PET-OMat-S (machine-learned potential) predicts that Mn3FePt4 intermetallic (P4/mmm) (remark: not the ground state; without LO-TO splitting) has an ω_max(Γ) of 248 cm^-1.

PET-MAD-S 1.6 (machine-learned potential) gives Ti4GeC2Se (P-6m2) (remark: without LO-TO splitting) an ω_max(Γ) of 575 cm^-1.

Stillinger-Weber (force field) predicts that Cd6S3SeTe2 (Cm) (remark: without LO-TO splitting) has an ω_max(Γ) of 361 cm^-1.

r2SCAN+rVV10 predicts that WHfS2Se2 (P-3m1) (remark: without LO-TO splitting) has an ω_max(Γ) of 348 cm^-1.

MACE-MPA-0+D3(BJ) (machine-learned potential) gives P2OS2 (C2/m) (remark: without LO-TO splitting) an ω_max(Γ) of 598 cm^-1.

PET-OMat-S (machine-learned potential) predicts that Ba2Pt3AgSn4 intermetallic (P-4m2) (remark: without LO-TO splitting) has an ω_max(Γ) of 158 cm^-1.

PET-OMat-S (machine-learned potential) predicts that Cs3TaSe3Te (Cmc21) (remark: without LO-TO splitting) has an ω_max(Γ) of 276 cm^-1.

rVV10 predicts that C48H20Cl4 (P-1) (at 2 GPa) (remark: without LO-TO splitting) has an ω_max(Γ) of 3222 cm^-1.

DFT (r2SCAN) predicts that rock-salt SnP (remark: without LO-TO splitting) has an ω_max(Γ) of 116 cm^-1.

MACE-MPA-0 (machine-learned potential) gives the yttrium osmium boride YOs3B2 (P6/mmm) (remark: without LO-TO splitting) an ω_max(Γ) of 596 cm^-1.

SevenNet-l3i5 (machine-learned potential) gives the silver indium telluride AgInTe2 (Amm2) (remark: without LO-TO splitting) an ω_max(Γ) of 170 cm^-1. Experimentally, AgInTe2 (I-42d) has a highest zone-centre phonon of 168 cm⁻¹ (far-infrared reflectivity).

DFT (r2SCAN) predicts that Cd3In intermetallic (Pm-3m) (+2.4% biaxial strain parallel to (001)) (remark: without LO-TO splitting) has an ω_max(Γ) of 112 cm^-1.